Calculated properties

AM05 predicts that Ba2ZrTiO6 (space group P4mm) has a calculated smallest direct gap of 2.436 eV.
HSE06@PBE gives W2MoO9 (space group P-3m1) (biaxial ε_∥ = +0.75%, (0001) plane) a calculated smallest direct gap of 2.148 eV.
r2SCAN0 predicts that Zn5S3SeTe (space group R3m) (-3.6% biaxial strain in the (0001) plane) has a calculated smallest direct gap of 1.822 eV.
HSE06@PBE predicts that ordered WS1.5Se0.5 (space group P-6m2) has a calculated smallest direct gap of 1.671 eV.
WC predicts that CaMgTe2 (space group P3m1) has a calculated smallest direct gap of 2.292 eV.
PBE0 gives GeSi2O6 (space group C2) (uniaxially strained by +1.6% along [001], zero transverse strain) a calculated smallest direct gap of 7.378 eV.
PBE+D3(BJ)+SOC gives tetradymite-type Sb2SeTe2 (space group R-3m) (biaxial ε_∥ = +0.8%, (0001) plane) a calculated smallest direct gap of 0.275 eV. When unstrained Sb2SeTe2 (R-3m) is measured, the band gap is 0.34 eV (296 K, optical transmission).
HSE06@PBE gives PbGeSi4N8 (space group R3m) a calculated smallest direct gap of 2.139 eV.
WC gives K3BiCl6 (space group Fm-3m) a calculated smallest direct gap of 3.912 eV.
vdW-DF-C09 gives delta-GaSe a calculated smallest direct gap of 0.736 eV. When GaSe (P63mc) is measured, the band gap is 3.5 eV (film, 1 layer, 77 K, scanning tunnelling spectroscopy).
PBEsol+D3(BJ) predicts that Mg3CTe (space group Pm-3m) has a calculated smallest direct gap of 0.736 eV.
PBE0@PBE predicts that chalcopyrite MgSiAs2 has a calculated smallest direct gap of 2.370 eV. Experiment gives MgSiAs2 (I-42d) an optical gap of 1.83 eV (at an unstated temperature).
HSE06 predicts that a two-dimensional crystal of SnSe2 (biaxially strained in plane by -1.5%) has a calculated smallest direct gap of 1.864 eV.
HSE06 gives scheelite-type KTcO4 (P = 3 GPa) a calculated smallest direct gap of 4.631 eV.
PBE0@PBE predicts that Mg3P2 (space group P-3m1) (+0.5% biaxial strain in the (0001) plane) has a calculated smallest direct gap of 3.137 eV. Measurements on unstrained Mg3P2 (Ia-3) find a band gap of 1.6 eV (approximate value).
LDA predicts that Al2InGaO6 (space group R3) has a calculated smallest direct gap of 3.626 eV.
GW (G0W0@PBE) predicts that rutile TiO2 (biaxial ε_∥ = +1.5%, (001) plane) has a calculated smallest direct gap of 3.233 eV. In experiments on unstrained TiO2 (rutile, P42/mnm), the smallest direct gap is 3.2 eV.
HSE06@PBE gives AsTaBr8 (space group P2/m) (using the SbTaBr8 cell parameters) a calculated smallest direct gap of 1.456 eV.
HSE06@PBE gives CdI2-type HfS2 (uniaxially strained by +2% along [11-20], zero transverse strain) a calculated smallest direct gap of 2.799 eV.
GLLB-SC predicts that TiSiO4 (space group Cmmm) (biaxial ε_∥ = -1.5%, (010) plane) has a calculated smallest direct gap of 2.995 eV.
PBE+D3 gives Cs2PbSnBr6 (space group P4/mmm) (biaxial ε_∥ = -1.2%, (110) plane) a calculated smallest direct gap of 1.088 eV.
PBE predicts that Sn2ZrTiO6 (space group R3m) has a calculated smallest direct gap of 2.249 eV.
PBE0@PBE gives Ag3LiS2 (space group Ibam) a calculated smallest direct gap of 3.076 eV.
HSE06@PBE predicts that SCl (space group Aea2) has a calculated smallest direct gap of 3.753 eV.